Simulation summary

Crystal & Space group & System & Functional & Result & experiment \\
\hline
tetragonal CuBSeS & P-4, No. 81 & 2 + 2 superlattice & r2SCAN & volume 15.4 Å³/atom & - \\
monoclinic ordered Ba$_{2}$SbAs$_{0.5}$P$_{0.5}$Sn & Pm, No. 6 & 1 + 1 superlattice & optPBE-vdW & formation energy -0.88 eV atom⁻¹ & - \\
NaCuMnSe2 & P3m1 & - & vdW-DF-C09 & total magnetic moment per atom 1.00 μB/atom & - \\
orthorhombic ordered Pd$_{2}$AgAl$_{0.5}$Ga$_{0.5}$ & Pmmm, No. 47 & 1 + 1 superlattice & SG4 & mean density of states in a window of roughly ±0.4 eV centred on E$_{F}$ 0.298 states/eV per atom & - \\
monoclinic ordered Nb$_{2}$Se$_{1.5}$S$_{1.5}$ & Pm, No. 6 & 1 + 1 superlattice & HSE06 & volume 19.0 Å³/atom & - \\
trigonal PdCuIn$_{2}$Bi & P3m1, No. 156 & - & MACE-MPA-0 (machine-learned potential) & volume 22.0 Å³/atom & - \\
wurtzite GaAs & P6$_{3}$mc, No. 186 & - & r2SCAN & volume 22.7 Å³/atom & GaAs (F-43m): volume 22.59 Å³/atom (diffraction) \\
TlAgS & P4/nmm & - & r2SCAN & reciprocal of the direction-averaged inverse hole effective mass 0.681 m₀; median optical excitation energy 3.580 eV & - \\
orthorhombic TaMoCoRh & Pmmm, No. 47 & - & v2-sregTM & calculated electronic band gap 0.00 eV & - \\
orthorhombic ordered LaGe$_{0.25}$Si$_{0.75}$ & Pmm2, No. 25 & - & HSE06 & mean density of states in a window of roughly ±0.4 eV centred on E$_{F}$ 0.634 states/eV per atom & - \\
tetragonal LiHg$_{2}$InS$_{4}$ & I-4, No. 82 & - & r2SCAN & volume 24.3 Å³/atom & - \\
orthorhombic IrCo$_{3}$ & Imm2, No. 44 & - & r²SCAN+rVV10 & mean density of states in a window of roughly ±0.4 eV centred on E$_{F}$ 0.853 states/eV per atom; spin polarisation of the electronic states near the Fermi level -44.29 %; maximum atom-resolved spin moment 1.943 Bohr magnetons & - \\
PdPtB & Pmn21 & 1 + 1 superlattice & N12-SX & mean density of states in a window of roughly ±0.4 eV centred on E$_{F}$ 0.199 states/eV per atom & - \\
orthorhombic LaGaSe$_{2}$ & Pmn2$_{1}$, No. 31 & - & Hartree-Fock & strong-absorption onset (α = 10 μm⁻¹) 7.359 eV; spectral reflectance at 589 nm 16.55 %; index of refraction at 589 nm 2.371; imaginary part of the refractive index at 589 nm 0.000; index of refraction at 193 nm 3.041; imaginary part of the refractive index at 193 nm 0.000 & - \\
orthorhombic NbAgIrCu & Pmmm, No. 47 & - & r2SCAN & mean density of states in a window of roughly ±0.4 eV centred on E$_{F}$ 0.759 states/eV per atom & - \\
monoclinic Ta$_{4}$ReWMnCr & Pm, No. 6 & 2 + 2 superlattice & PBEsol & mean density of states in a window of roughly ±0.4 eV centred on E$_{F}$ 0.586 states/eV per atom & - \\